DFT results

cristobalite-type BPO4 (space group I-4) by r2SCAN0 → calculated energy band gap 10.83 eV
Th3P4-type Nd3Te4 by PBE0 (remark: 4f levels left out) → calculated energy band gap 0.00 eV
Pb3Bi(PO4)3 (space group Cc) by B3LYP → calculated energy band gap 5.35 eV
beta-Nb3Br8 by revPBE (remark: it relaxed far from the starting structure) → calculated energy band gap 0.35 eV [measured: optical gap = 0.37 eV (layer-dimerized low-temperature phase, single crystal, FTIR transmission spectroscopy)]
half-Heusler LiZnP by r²SCAN → calculated energy band gap 1.59 eV [measured: band gap = 2.04 eV (optical measurement at room temperature)]
CuSCN (space group Pbca) by rev-vdW-DF2 → calculated energy band gap 2.30 eV [measured: CuSCN (phase not stated): band gap = 3.6 eV]
Sr2AlNbO6 (space group Fm-3m) by HSE06 → calculated energy band gap 4.61 eV
zinc-blende InAs (space group F-43m) by r2SCAN0 → calculated energy band gap 1.26 eV [measured: band gap = 0.36 eV (zinc blende)]
Pb4V2O4(Se2O5)(SeO3)4 (space group Fdd2) by HSE06+D3 → calculated energy band gap 3.62 eV
α-BeCl2 by r2SCAN+rVV10 → calculated energy band gap 6.96 eV
Ba2GaSe4 (space group P21/c), geometry optimized at the r²SCAN+rVV10 level by G0W0@HSE06 → calculated energy band gap 2.71 eV [measured: band gap = 1.63 eV (UV/vis/NIR diffuse reflectance)]
wurtzite InN (space group P63mc) by PBE0 → calculated energy band gap 1.30 eV [measured: band gap = 0.72 eV]
rhombohedral AgTaO3 (space group R3c), single point on the r2SCAN geometry by HSE06 → calculated energy band gap 3.45 eV
RbCu2VS4 (space group Ama2), on the r2SCAN structure by G0W0@r2SCAN → calculated energy band gap 2.12 eV [measured: band gap = 1.45 eV (optical measurement)]
wurtzite-derived Zn2PN3, single point on the r2SCAN geometry by DD-r2SCANH with spin-orbit coupling → calculated energy band gap 4.76 eV [measured: band gap = 4.2 eV (powder, N K-edge X-ray emission and absorption spectroscopy)]
Na2CdGe2Se6 (space group Cc) by revPBE+D3 → calculated energy band gap 1.47 eV